1. ordered GaTe0.25Se0.5S0.25 [P3m1], 25% unlike-species pairs, P3m1 ordering: MACE-MPA-0+D3(BJ) (machine-learned potential) mean atomic volume 25.0 Å3/atom
2. ilmenite-type manganese metastannate [R-3], (0001)-plane biaxial strain: -1.5%: rigid-ion Morse (force field) mean atomic volume 11.9 Å3/atom; vs lab value: unstrained MnSnO3 (R-3): volume 12.02 Å³/atom (diffraction)
3. ordered Hf0.6Zr0.4N [R-3m], (0001)-plane biaxial strain: -1.5%: optB88-vdW computed band gap 0.00 eV
4. ordered Si0.5Sn0.5 [Imm2]: PBE min. optical phonon freq. at Γ (imag. as negative) 44.66 cm⁻¹
5. Er3Co2Si3 [Cmcm]: PBE mean atomic volume 17.7 Å3/atom
6. cubic hafnium monoboride: revPBE mean atomic volume 14.3 Å3/atom
7. Ca4CSeI2 [C2/m]: PBE crystal density 3.738 g/cm^3, mean nearest-neighbour (NN) spacing 2.780 angstrom, a 15.05 angstrom, unit cell dimension b 4.100 angstrom, c 7.388 angstrom, β (conventional cell) 100.1 degrees
8. Ta2GeSi3 [Amm2]: r²SCAN computed band gap 0.00 eV; vs lab value: TaGe0.5Si1.5 (alloy): band gap 0 eV (metallic, no gap)